Simulation summary

LDA predicts that ordered In$_{0.5}$Ga$_{1.5}$SbN$_3$ (P3m1) has a calculated VBM–CBM gap of 0.00 eV. PBEsol predicts that Cd6S3Se2Te (Cm) has an a of 15.74 Å, a b-axis lattice constant of 4.268 Å, a lattice parameter c of 10.14 Å, a theoretical density of 5.340 g cm⁻³, a mean nearest-neighbour (NN) spacing of 2.569 Å and a lattice parameter β (conventional cell) of 105.4 °. PBEsol predicts that ordered Hf$_{0.5}$Zr$_{0.5}$C (Fd$\bar{3}$m) has an electronic DOS in a window of about ±0.4 eV centered on the Fermi energy of 0.155 states/eV per atom and an energy relative to the R$\bar{3}$m ordering of -0.001 meV atom⁻¹. MACE-MPA-0 (machine-learned potential) predicts that hafnium (P6/mmm) has a mean atomic volume of 22.3 Å³ per atom. In the lab, Hf (P63/mmc) shows a volume of 22.35 Å³/atom (diffraction). r²SCAN+D4 gives BaIn$_4$ (I4/mmm) a mean atomic volume of 29.9 Å³ per atom. GFN1-xTB (tight binding) gives ordered W$_{0.25}$Mo$_{0.75}$S$_2$ (Pmm2) ((010) biaxial strain, ε = +2%) (remark: doubtful: it relaxed to a cell whose proportions differ from the given one's by over 8%) a m$_e$* of 0.78 m0. PBEsol gives ordered Sn$_{0.25}$Si$_{0.25}$Ge$_{0.5}$ (I$\bar{4}$2d) an a of 5.823 Å, a lattice parameter c of 11.55 Å, a theoretical density of 4.950 g cm⁻³, a mean nearest-neighbour (NN) spacing of 2.463 Å, a minimum first-shell coordination distance d$_{min}$ of Sn of 2.634 Å and a maximum distance from Sn to its first-shell neighbors of 2.634 Å. rev-vdW-DF2 gives Ge4SSeTe2 (Pm) (+1.12% shear strain between [100] and [010]) a hole effective mass m$_h$* harmonically averaged over directions of 0.197 m0, a strain energy per atom of 0.385 meV atom⁻¹ and a shearing stress (τ) of 0.432 GPa.